Calculated properties

With PET-OMat-S (machine-learned potential), we obtain for V₂ZrC in Cmcm a GH of 107.4 GPa, a VRH Young's modulus of 271.5 GPa, a polycrystalline Poisson's ratio ν (Hill average) of 0.264, an isotropic aggregate VP of 7.134 km/s, a polycrystalline transverse sound velocity of 4.040 km/s and a Debye temperature ΘD from the average sound velocity of 569.7 K.

Calculations on HfIn₄O₈ in C2/m with MACE-MPA-0 (machine-learned potential) yield a GH of 44.67 GPa, a VRH Young's modulus of 119.0 GPa, a polycrystalline Poisson's ratio ν (Hill average) of 0.332, an isotropic aggregate VP of 5.251 km/s, a polycrystalline transverse sound velocity of 2.631 km/s and a Debye temperature ΘD from the average sound velocity of 355.0 K.

Calculations on TaZr₃CN₃ in Amm2 with PET-MAD-S 1.6 (machine-learned potential) yield a GH of 145.7 GPa, a VRH Young's modulus of 360.5 GPa, a polycrystalline Poisson's ratio ν (Hill average) of 0.237, an isotropic aggregate VP of 6.929 km/s, a polycrystalline transverse sound velocity of 4.067 km/s and a Debye temperature ΘD from the average sound velocity of 586.5 K.

Calculations on GaHf₂Ti in P4/mmm with PET-OMat-S (machine-learned potential) yield a GH of 51.91 GPa, a VRH Young's modulus of 133.8 GPa, a stiffness matrix element C11 of 155.7 GPa, a stiffness matrix element C12 of 79.34 GPa, a stiffness matrix element C13 of 81.38 GPa and a stiffness matrix element C33 of 155.9 GPa.

With SevenNet-l3i5 (machine-learned potential), we obtain for Sn₂Ag₂LaSr in P3̄m1 a GH of 18.50 GPa, a VRH Young's modulus of 48.88 GPa, a stiffness matrix element C11 of 88.37 GPa, a stiffness matrix element C12 of 39.84 GPa, a stiffness matrix element C13 of 31.87 GPa and a stiffness matrix element C33 of 48.98 GPa.

With PBEsol, we obtain for BiIn₂SbO₈ in Immm a GH of 64.68 GPa, a VRH Young's modulus of 170.9 GPa, a polycrystalline Poisson's ratio ν (Hill average) of 0.321, an isotropic aggregate VP of 5.765 km/s, a polycrystalline transverse sound velocity of 2.958 km/s and a Debye temperature ΘD from the average sound velocity of 420.8 K.

With PET-OMat-S (machine-learned potential), we obtain for SnAl₃Pd₂ in Pn3̄m a GH of 9.59 GPa, a VRH Young's modulus of 27.89 GPa, a Γ-point frequency of the computational cell's topmost phonon branch of 241.9 cm-1, an energy of mixing ΔE_mix (reference states: PdAl₂ and PdSn₂, both in space group Fm3̄m) of 22.38 meV per atom, a polycrystalline Poisson's ratio ν (Hill average) of 0.455 and an isotropic aggregate VP of 4.394 km/s.

With r²SCAN, we obtain for C-type lutetium pyrosilicate a GH of 67.84 GPa, a VRH Young's modulus of 178.1 GPa, a Γ-point frequency of the computational cell's topmost phonon branch of 1114 cm-1, a polycrystalline Poisson's ratio ν (Hill average) of 0.313, an isotropic aggregate VP of 6.335 km/s and a polycrystalline transverse sound velocity of 3.308 km/s. Experimentally, it has a Young's modulus of 198 GPa (beta (type C), ceramic, 300 K, nanoindentation).

Calculations on AgCuFr₂S₃O in Cm with HISS yield a GH of 4.08 GPa, a VRH Young's modulus of 11.31 GPa, a Γ-point frequency of the computational cell's topmost phonon branch of 562.8 cm-1, a polycrystalline Poisson's ratio ν (Hill average) of 0.387, an isotropic aggregate VP of 2.232 km/s and a polycrystalline transverse sound velocity of 0.959 km/s.

Calculations on Al₂CuRhTi₂ in P6̄m2 with MACE-MPA-0 (machine-learned potential) yield a GH of 51.82 GPa, a VRH Young's modulus of 138.4 GPa, a stiffness matrix element C11 of 260.4 GPa, a stiffness matrix element C12 of 118.3 GPa, a stiffness matrix element C13 of 93.57 GPa and a stiffness matrix element C33 of 167.6 GPa.

With SevenNet-l3i5 (machine-learned potential), we obtain for Pt₃ZnTi₈ in C2/m a GH of 36.90 GPa, a VRH Young's modulus of 102.5 GPa, a Γ-point frequency of the computational cell's topmost phonon branch of 271.0 cm-1, an energy of mixing ΔE_mix (reference states: Ti₂Pt and Ti₂Zn, both in space group I4/mmm) of 10.79 meV per atom, a polycrystalline Poisson's ratio ν (Hill average) of 0.389 and an isotropic aggregate VP of 4.775 km/s.

Calculations on NiPtMoV in Pmmm with PET-OMat-S (machine-learned potential) yield a GH of 98.57 GPa, a VRH Young's modulus of 257.7 GPa, a polycrystalline Poisson's ratio ν (Hill average) of 0.307, an isotropic aggregate VP of 5.399 km/s, a polycrystalline transverse sound velocity of 2.848 km/s and a Debye temperature ΘD from the average sound velocity of 396.3 K.

With PBEsol, we obtain for ScZn₂LiSe₄ in I4̄2m a GH of 13.79 GPa, a VRH Young's modulus of 37.73 GPa, a stiffness matrix element C11 of 58.11 GPa, a stiffness matrix element C12 of 42.36 GPa and a stiffness matrix element C13 of 40.77 GPa.

Calculations on TiNiIn in P63/mmc with PET-OMat-S (machine-learned potential) yield a GH of 40.01 GPa, a VRH Young's modulus of 107.8 GPa, a stiffness matrix element C11 of 190.9 GPa, a stiffness matrix element C12 of 128.8 GPa, a stiffness matrix element C13 of 64.85 GPa and a stiffness matrix element C33 of 177.5 GPa.

Calculations on TiCdSO₆ in P312 with PET-OMAD-S+D3(BJ) (machine-learned potential) yield a GH of 57.16 GPa, a VRH Young's modulus of 151.8 GPa, a stiffness matrix element C11 of 306.0 GPa, a stiffness matrix element C12 of 171.8 GPa, a stiffness matrix element C13 of 72.21 GPa and a stiffness matrix element C33 of 177.6 GPa.

Calculations on K4Ca2Cd2BiSb3 in Fmm2 with HISS yield a GH of 13.37 GPa, a VRH Young's modulus of 33.38 GPa, a Γ-point frequency of the computational cell's topmost phonon branch of 211.8 cm-1, an energy of mixing ΔE_mix (reference states: K₂CaCdSb₂ and K₂CaCdBi₂, both in space group P4̄m2) of 0.885 meV per atom, a polycrystalline Poisson's ratio ν (Hill average) of 0.249 and an isotropic aggregate VP of 3.143 km/s.